ScCo3B2 (scandium cobalt boride) (space group P6/mmm, No. 191) | TM | cell volume per atom 10.0 Å³ per atom; vs expt.: volume = 10.27 Å³/atom (diffraction)
BaCaPCl (space group R3m) | ωB97X | cell volume per atom 31.1 Å³ per atom
Al5 As6 In2 Sb1 (space group R3m, No. 160) | MACE-MPA-0+D3(BJ) (machine-learned potential) | cell volume per atom 24.8 Å³ per atom
TaNiGa (space group F-43m), -1% biaxial strain in the (001) plane | DFT (PBEsol) | cell volume per atom 15.1 Å³ per atom
Sn3SeS5 (space group R3), -1.5% uniaxial strain along [11-20] | r²SCAN+D3(BJ) | cell volume per atom 23.4 Å³ per atom
tetragonal HfO2 | LC-ωPBE | cell volume per atom 10.8 Å³ per atom; vs expt.: HfO2 (P21/c): volume = 11.53 Å³/atom (diffraction)
Fe2 La1 O9 Ru1 Sr2 (space group P-3m1, No. 164) | HSE06 hybrid DFT | cell volume per atom 12.1 Å³ per atom
SnSiO4 (space group I-4), +3% biaxial strain in the (001) plane | GAM | cell volume per atom 19.0 Å³ per atom
CdHgZn2Se4 (space group P3m1), at 6 GPa | HSE06 hybrid DFT | cell volume per atom 23.9 Å³ per atom
Hf1 Pt1 S2 Se2 (space group P-3m1, No. 164) | HSE06+D3(BJ) | cell volume per atom 20.9 Å³ per atom
La2 O2 Se1 (space group I4/mmm, No. 139), -0.5% biaxial strain in the (001) plane | PET-OMat-S (machine-learned potential) | cell volume per atom 20.7 Å³ per atom; vs expt.: unstrained La2 O2 Se1 (P-3m1): volume = 20.44 Å³/atom (diffraction)
F3 I1 (space group Cmc2_1, No. 36), at 4 GPa | r²SCAN+D3(BJ) (remark: doubtful: it relaxed to a cell whose proportions differ from the given one's by over 8%) | cell volume per atom 15.0 Å³ per atom
Ba2LaTaO6 (space group P21/c) | DFT (PBEsol) | cell volume per atom 15.8 Å³ per atom
Tl3BiS4 (space group I4/mmm) | PET-MAD-S 1.6 (machine-learned potential) | cell volume per atom 25.7 Å³ per atom
CsNaLiAs (cesium sodium lithium arsenide) (space group R3m, No. 160) | OFR2 | cell volume per atom 31.7 Å³ per atom
InGaB2N4 (space group Amm2), +2.4% uniaxial strain along [010] | DFT-LDA | cell volume per atom 9.1 Å³ per atom